Within r2SCAN+U, MnCrF4 (space group I41md) is found to have a heat of formation of -2.79 eV/atom.
Within PBE, Ba2AsBr (space group R-3m) is found to have a heat of formation of -1.64 eV/atom.
Within r2SCAN+rVV10, Mn4Fe2AlSi (space group P-4m2) is found to have a heat of formation of -0.21 eV/atom.
Y(OH)F2·H2O (space group C2/m) was studied in r2SCAN+rVV10, where its heat of formation equals -2.53 eV/atom.
Within r2SCAN+rVV10, Tl2PbF6 (space group Fm-3m) is found to have a heat of formation of -2.08 eV/atom.
Experimentally, Nb3Al (Pm-3n) has a formation enthalpy of -77 kJ/mol, or -0.2 eV/atom (powder, 298 K, Knudsen effusion vapour pressure). Within PBE, Cr3Si-type Nb3Al is found to have a heat of formation of -0.18 eV/atom.
GdLuO3 (space group Pnma) was studied in r2SCAN, where its heat of formation equals -3.71 eV/atom.
YCo3Si2 (space group Imma) (NSP calculation) was studied in r2SCAN, where its heat of formation equals -0.61 eV/atom.
Within r2SCAN+rVV10, ordered Cs0.5Li0.5LuSe2 (space group R-3m) is found to have a heat of formation of -1.93 eV/atom.
Experiment gives PbTe (Fm-3m) a formation enthalpy of -73.2 kJ/mol (B1, 298 K). Within r2SCAN+rVV10, rock-salt PbTe is found to have a heat of formation of -0.49 eV/atom.
RbNiBi3 (space group P63/mmc) was studied in r2SCAN+rVV10, where its heat of formation equals -0.13 eV/atom.
NaNd2OsO6 (space group P21/c) was studied in r2SCAN, where its heat of formation equals -2.60 eV/atom.
Within HSEsol, NaNbSe2 (space group P63/mmc) is found to have a heat of formation of -1.20 eV/atom.
Within r2SCAN, MgAl2S4 (space group Pc) is found to have a heat of formation of -1.39 eV/atom.
In the lab, SnSb2Te4 (R-3m) shows a formation enthalpy of -143.6 kJ/mol, or -0.2126 eV/atom (298 K, EMF measurements). SnSb2Te4 (space group R-3m) was studied in r2SCAN+rVV10, where its heat of formation equals -0.18 eV/atom.
Within r2SCAN, Pd3P2S8 (space group P-3m1) is found to have a heat of formation of -0.40 eV/atom.